## SnCdCu2Se3Te (No. 8), -1.5% equibiaxial strain in (010)
HSE06 results
theoretical band gap Eg: 0.70 eV

## MgCd2S2Te (P3m1), +4.5% biaxial strain in the (0001) plane
HSE06 results
theoretical minimum direct energy gap: 1.237 eV
strain energy per atom: 29.37 meV per atom
mean biaxial stress (tension positive): 3.601 GPa

## Ti2Si (titanium silicide) (No. 129)
PBEsol results
density of electronic states g(E) within roughly 0.2 eV on either side of the Fermi level: 0.873 states/eV per atom
Drude plasma energy ħω_p averaged over directions: 3.564 eV
free-carrier plasma energy in the ab plane: 3.840 eV
Drude ħω_p (c-axis component): 2.935 eV
directionally averaged resistivity–mean free path product: 12.74 10⁻¹⁶ Ω m²
basal-plane resistivity scaling figure of merit (ρ0λ): 11.38 10⁻¹⁶ Ω m²

## Ta-Ti-W compound TaTiW8 (No. 2)
HSE12s+SOC results
density of electronic states g(E) within roughly 0.4 eV on either side of the Fermi level: 0.422 states/eV per atom
energy of mixing ΔE_mix (reference states: TiW4 and TaW4, both in space group C2/m): 1.782 meV per atom

## CdCa2IBr5 (No. 8), +2.4% [010] uniaxial strain
rVV10 results
cell volume per atom: 32.9 A^3/atom

## CdAg2GeSe4 (No. 82)
PBEsol results
wavenumber of the lowest-lying optical phonon at the Brillouin zone centre (negative if imaginary): 18.85 cm^-1

## NaGeCl3 (No. 161)
PBEsol results
remark: without LO-TO splitting
highest Γ-point phonon frequency: 290 cm^-1

## Au2GeSSe2 (No. 36)
PBEsol results
wavenumber of the lowest-lying optical phonon at the Brillouin zone centre (negative if imaginary): 26.87 cm^-1

## W-Mo-Co-Al compound WMoCoAl (No. 216)
PBEsol results
density of electronic states g(E) within roughly 0.2 eV on either side of the Fermi level: 0.343 states/eV per atom
mean Fermi velocity ⟨vF⟩: 2.571 10⁵ m/s
Hill-averaged shear modulus GH: 96.55 GPa
polycrystalline Young's modulus (Hill): 255.2 GPa
stiffness matrix element C11: 367.6 GPa
stiffness matrix element C12: 173.8 GPa

## Mg-Ti-Ag compound Mg2Ti3Ag (No. 123)
r2SCAN+D3(BJ)-ATM results
remark: doubtful
cell volume per atom: 18.4 A^3/atom

## ZnMgSi2P4 (No. 82)
PET-MAD-S 1.6+D3(BJ) (machine-learned potential) results
Hill-averaged shear modulus GH: 44.28 GPa
polycrystalline Young's modulus (Hill): 112.5 GPa
stiffness matrix element C11: 124.5 GPa
stiffness matrix element C12: 57.51 GPa
stiffness matrix element C13: 63.98 GPa
stiffness matrix element C33: 113.5 GPa

## Na2CdSiS2Se2 (Fmm2)
HSE06 results
electron band mass: 0.24 m_0

## Ga2AlP2Sb (No. 44)
r²SCAN results
highest Γ-point phonon frequency of the simulation cell: 409.3 cm^-1

## Nb3Zr3SiAs2 (No. 189)
PBEsol+DMFT results
largest persistent d-electron local moment in the paramagnet: 0.285 μ_B
largest instantaneous d-shell moment m_inst: 1.766 μ_B
QP mass enhancement: 1.142

## Cu3Mg2S4Te (No. 160), -3% [0001] uniaxial strain
r²SCAN results
a-axis length: 3.876 Å
c: 47.71 Å
D_calc: 3.973 g/cm^3
mean NN distance: 2.325 Å
minimum distance from Te to its nearest neighbors: 2.711 Å
largest Te–ligand distance in the first coordination shell: 2.811 Å

## Sn3Ge4C (No. 156)
GFN1-xTB (tight binding) results
wavenumber of the lowest-lying optical phonon at the Brillouin zone centre (negative if imaginary): -30.69 cm^-1

## Au-Sn compound AuSn2 (No. 58), +4.5% equibiaxial strain in (010)
PET-OMat-S (machine-learned potential) results
remark: doubtful: it relaxed to a cell whose proportions differ from the given one's by over 8%
cell volume per atom: 27.2 A^3/atom
expt.: unstrained AuSn2 (Pbca): volume = 23.72 Å³/atom (diffraction)

## Ti-Ag compound Ti3Ag (No. 194)
SCAN+rVV10 results
remark: doubtful: the cell and its end members may not have kept one structure
mixing energy relative to Ti and Ag in the P63/mmc structure: 54.42 meV per atom

## Sn3Pb2Si3 (tin lead silicide) (No. 156), +0.5% equibiaxial strain in (10-10)
PBEsol results
strain energy per atom: 0.487 meV per atom
mean biaxial stress (tension positive): 0.511 GPa

## Zn3MoO6 (zinc molybdenum oxide) (No. 146)
PBEsol results
wavenumber of the lowest-lying optical phonon at the Brillouin zone centre (negative if imaginary): 64.52 cm^-1
average high-frequency dielectric constant: 6.310
orientationally averaged refractive index in the long-wavelength limit: 2.512
double refraction (ne − no): -0.101

## MoSi2-type PdZr2 (No. 139), shear strain of +1.5% between the [110] and [001] directions
PBEsol results
remark: without LO-TO splitting
highest Γ-point phonon frequency: 229 cm^-1

## NaMgAs (F-43m)
M08-HX results
theoretical minimum direct energy gap: 3.772 eV

## Ti3Sn (Pm-3n)
SCAN+rVV10 results
remark: doubtful: the average over energy may be far from the value at the Fermi level itself, and can even change the other way
density of electronic states g(E) within roughly 0.2 eV on either side of the Fermi level: 1.581 states/eV per atom

## BeCd3S3Te (No. 160)
PBEsol results
bulk modulus B0: 60 GPa